{"formula": "LiScB2O5", "sg": "P-1, #2", "xc": "HSE06", "computed min. direct gap [eV]": 5.91, "density [g/cm3]": 2.70, "energy above the lowest-energy combination of other phases [meV/atom]": 80}
{"formula": "AsS2", "sg": "C2/m, #12", "xc": "HSE06", "computed min. direct gap [eV]": 1.97, "computed band gap including spin-orbit coupling [eV]": 1.64}
{"formula": "alpha-SrSiO3", "sg": "C2/c", "xc": "HSE06", "computed min. direct gap [eV]": 6.53, "computed band gap including spin-orbit coupling [eV]": 6.47}
{"formula": "Pr2VO4(AsO4)", "sg": "I-4m2", "xc": "HSE06", "remark": "4f levels left out", "computed min. direct gap [eV]": 5.09}
{"formula": "chalcopyrite LiInTe2", "sg": "I-42d, #122", "observed": "band gap 1.5 eV (tetragonal, direct)", "xc": "HSE06", "computed min. direct gap [eV]": 2.26}
{"formula": "Cu2CdGeTe3Se", "sg": "Cm, #8", "xc": "HSE06", "computed min. direct gap [eV]": 0.70, "computed band gap including spin-orbit coupling [eV]": 0.50}
{"formula": "TmGaS3", "sg": "P21/m", "xc": "HSE06+D3", "remark": "4f levels left out", "computed min. direct gap [eV]": 2.84}
{"formula": "wurtzite CdS", "sg": "P63mc", "observed": "band gap 2.42 eV", "xc": "HSE06", "computed min. direct gap [eV]": 2.23}
{"formula": "SnNbO4", "sg": "C2/c, #15", "xc": "HSE06", "computed min. direct gap [eV]": 2.89, "computed band gap including spin-orbit coupling [eV]": 2.59, "density [g/cm3]": 5.99, "energy above the lowest-energy combination of other phases [meV/atom]": 64}
{"formula": "Ba2As2S5", "sg": "Pca21, #29", "observed": "band gap 2.02 eV (powder, diffuse reflectance)", "xc": "HSE06", "computed min. direct gap [eV]": 2.01, "computed band gap including spin-orbit coupling [eV]": 2.00}
{"formula": "Ba4ZrAs4", "sg": "P-43n", "xc": "HSE06", "computed min. direct gap [eV]": 1.71, "computed band gap including spin-orbit coupling [eV]": 1.63}
{"formula": "Bi2MnTe4", "sg": "R-3m, #166", "observed": "band gap 0.17 eV (single crystal, 30 K, infrared interband onset)", "xc": "rev-vdW-DF2", "computed min. direct gap [eV]": 0.54}